DFT results

## Co₈Ni₃ (space group C2/m)
r2SCAN results
volume: 10.7 Å³ per atom

## Lu2NiAg (space group P4/mmm)
r2SCAN results
volume: 19.8 Å³ per atom

## NbW₄ (space group R-3m)
r2SCAN results
volume: 16.2 Å³ per atom

## BiScSe (space group Pnma)
r2SCAN results
volume: 31.2 Å³ per atom

## Hf3GaC (space group Pm-3m)
r2SCAN results
volume: 17.4 Å³ per atom

## wurtzite ZnO
r2SCAN results
volume: 11.9 Å³ per atom
measured: volume 11.90 Å³/atom (293 K, diffraction)

## paraelectric LiNbO3 (space group R-3c)
r2SCAN+rVV10 results
volume: 10.5 Å³ per atom
measured: volume 10.29 Å³/atom (diffraction)

## LuWO₄ (space group P-1)
HSE06 results
volume: 12.4 Å³ per atom